- ordered SrZr₀.₅Ti₀.₅O₃ (space group I4/m): MACE-MPA-0 (machine-learned potential) ΔE relative to Amm2 -18.66 meV per atom
- PbSnO₃ (space group R32): HSE06@PBE calculated band gap Eg 2.5 eV; vs lab value: PbSnO3 (Fd-3m): band gap 2.8 eV (powder, UV-vis diffuse reflectance)
- ordered Hg₀.₅Zn₀.₅Cl₂, ultrathin sheet: PBE out-of-plane distance between the outermost atoms 2.894 Å
- fluorite CdF₂: r2SCAN frequency of the lowest Γ-point optical mode (negative values denote imaginary frequencies) 223.9 cm-1, mean clamped-ion dielectric constant 2.647, n∞ (orientational average) 1.627, ne − no 0.000; vs lab value: electronic permittivity 2.4 (fluorite, 80 K), refractive index 1.56 (C1 (fluorite), at 589 nm)